Within TASK, InGa2AsNSb (P1) is found to have a D(E) averaged from about 0.4 eV below to about 0.4 eV above EF of 0.043 states/eV per atom.
CsMg4PAs2 (P4/mmm) was studied in MACE-MPA-0 (machine-learned potential) (remark: without LO-TO splitting), where its top zone-centre optical mode equals 278 cm-1.
Within HSE06 hybrid DFT, HfPtNiZn (F-43m) (+2% biaxial strain in the (111) plane, other dimensions held) is found to have a wavenumber of the lowest-lying optical phonon at the Brillouin zone centre (negative if imaginary) of 79.78 cm-1.
Within r2SCAN+rVV10, MoO3 (P4/ncc) is found to have an atomic volume of 13.3 Å³/atom. In experiments on MoO3 (Pnma), the volume is 12.69 Å³/atom (diffraction).